Computed values

With LDA, we obtain for Mn$_2$GeSe$_4$ (I$\bar{4}$2m) a magnetization M of 0.00 μB per atom. Calculations on LaPdMnGe$_2$ (I$\bar{4}$m2) (pressure: 20 GPa) with r2SCAN yield a magnetization M of 0.80 μB per atom. Calculations on TiCo$_4$Ga (F$\bar{4}$3m) with mBEEF (remark: doubtful) yield a magnetization M of 0.65 μB per atom. Calculations on MnNbVO$_6$ (P1) (in the CuNbVO$_6$ lattice) with r2SCAN yield a magnetization M of 0.56 μB per atom. With HSE06, we obtain for Ba$_4$ZnCuO$_6$ (C2/m) a magnetization M of 0.08 μB per atom. Calculations on Fe2CoGe (F-43m) with r2SCAN+SOC yield a magnetization M of 1.48 μB per atom. In experiments on Fe2CoGe (F-43m), the saturation moment per atom is 1.25 μB (polycrystal, 5 K, SQUID magnetometry at 5 T). Calculations on TaZrMn$_4$ (F$\bar{4}$3m) (in the HfZrMn$_4$ lattice) with rev-vdW-DF2+SOC yield a magnetization M of 0.50 μB per atom. With r2SCAN+rVV10, we obtain for CaReF$_6$ (R$\bar{3}$) a magnetization M of 0.38 μB per atom. Calculations on Sb$_2$CrO$_2$Se$_3$ (I4/mmm) with BEEF-vdW yield a magnetization M of 0.34 μB per atom. Calculations on MoV$_2$S$_6$ (R$\bar{3}$) (in the MoSn$_2$S$_6$ lattice) with HISS yield a magnetization M of 0.44 μB per atom. Calculations on O (P42/mnm) (at 1.5 GPa) with HSE06+D3 yield a magnetization M of 1.00 μB per atom. Calculations on Co$_3$NiRu$_4$ (Im$\bar{3}$m) with HSEsol yield a magnetization M of 1.97 μB per atom. With r2SCAN, we obtain for NiPt2Cu (Pmmm) a magnetization M of 0.41 μB per atom. With PBEsol, we obtain for Cd$_5$NiO$_6$ (C2/m) a magnetization M of 0.17 μB per atom. Calculations on CuCd2Zn3O6 (R3) with PBEsol yield a magnetization M of 0.08 μB per atom. Calculations on YCo$_2$P$_2$ (I4/mmm) with r2SCAN+SOC yield a magnetization M of 0.32 μB per atom. Calculations on CoPt (R$\bar{3}$m) (in the RhPt lattice) with PBEsol yield a magnetization M of 1.06 μB per atom. Measurements on unstrained CoPt (CuAu type, P4/mmm) find a saturation moment per atom of 1 μB (0 K, ordered state). Calculations on 2H-VS$_2$ (P6$_3$/mmc) with PBEsol yield a magnetization M of 0.24 μB per atom. Calculations on CaLaCeZn (I4/mmm) with PBEsol yield a magnetization M of 0.30 μB per atom. With PBEsol, we obtain for SrPbFeBiO$_6$ (F$\bar{4}$3m) (remark: not the ground state) a magnetization M of 0.29 μB per atom. With AM05+U, we obtain for Ba$_3$FeBi$_2$O$_9$ (P$\bar{3}$m1) (pressure: 1.5 GPa) a magnetization M of 0.30 μB per atom. Calculations on MnGaGe (P4/nmm) (-2.4% equibiaxial strain in (100)) with PBEsol yield a magnetization M of 0.53 μB per atom. As measured, unstrained MnGaGe (P4/nmm) has a saturation moment per atom of 0.5533 μB (4.2 K, saturation magnetization). With mBEEF, we obtain for Mn$_2$Ge (I4/mmm) a magnetization M of 1.62 μB per atom. Calculations on KCoO2 (P4/nmm) with r2SCAN-L (remark: not the ground state) yield a magnetization M of 1.00 μB per atom. Calculations on NiPt$_2$Rh (P4/mmm) with LDA yield a magnetization M of 0.31 μB per atom. Calculations on MoRuIrO6 (P3m1) (+1% biaxial strain in the (0001) plane) with LDA yield a magnetization M of 0.20 μB per atom. With vdW-DF-cx+U, we obtain for Ba$_2$CeRuO$_6$ (Fm$\bar{3}$m) a magnetization M of 0.20 μB per atom. Calculations on HfCrPt$_4$ (Pmmm) (in the HfMoPt$_4$ lattice) with HSE06 yield a magnetization M of 0.60 μB per atom. With HSE03, we obtain for PtNi$_2$ (Cmcm) a magnetization M of 0.74 μB per atom. Calculations on TaMnRh$_2$ (P4/mmm) with WC yield a magnetization M of 0.54 μB per atom. With PBEsol+SOC, we obtain for SrVO$_2$ (R$\bar{3}$m) (in the CaVO$_2$ lattice) a magnetization M of 0.65 μB per atom. With OFR2, we obtain for Pt$_5$Ni (P4/mmm) (remark: doubtful) a magnetization M of 0.23 μB per atom.